Compound & Space group & Functional & Calculated minimum direct band gap [eV] & Calculated electronic band gap E$_{g}$ with SOC included [eV] & experimental value \\
\hline
GeP & Cmc2$_{1}$ & HSE & 1.75 & 1.40 & GeP (C2/m): band gap = 0.9 eV \\